Calculated properties

Within PBEsol, MgNa (Pmmn) is found to have an electronic density of states near the Fermi level (within about 0.2 eV) of 0.444 states/eV per atom.
Within PBEsol, GaInSe₃ (R-3) (remark: doubtful) is found to have an electronic density of states near the Fermi level (within about 0.2 eV) of 0.034 states/eV per atom.
Within r2SCAN, PtS₆W₂ (P3m1) is found to have an electronic density of states near the Fermi level (within about 0.2 eV) of 0.315 states/eV per atom.
full-Heusler InMnNi₂ (same cell size and shape as MnCu₂In) was studied in PW91, where its electronic density of states near the Fermi level (within about 0.2 eV) equals 0.737 states/eV per atom, its Fermi-surface average of vF equals 4.528 10⁵ m/s, its DOS spin polarization near EF equals -36.39 % and its largest local magnetic moment (spin contribution) equals 3.592 μB. Experimentally, unstrained InMnNi2 (Fm-3m) has an ordered moment of 3.7 μB (for Mn, 15 K, XMCD).
Within r2SCAN, CN₂Nb₄Ta₂ (C2) (+0.5% strain applied along the [001] axis) is found to have an electronic density of states near the Fermi level (within about 0.2 eV) of 0.305 states/eV per atom, an energy difference ΔE with respect to the unstrained lattice of 0.394 meV/atom and a uniaxial stress σ (positive in tension) of 1.897 GPa.
RhCu2Al6 (I4/mmm) (at 3 GPa) was studied in r2SCAN, where its electronic density of states near the Fermi level (within about 0.2 eV) equals 0.314 states/eV per atom.
Within PBEsol, L11 CuPt (R-3m) is found to have an electronic density of states near the Fermi level (within about 0.2 eV) of 0.425 states/eV per atom and a Fermi-surface average of vF of 7.416 10⁵ m/s.
Hf2ZrCN2 (I4/mmm) (-0.8% biaxial strain in the (001) plane) was studied in WC, where its electronic density of states near the Fermi level (within about 0.2 eV) equals 0.246 states/eV per atom.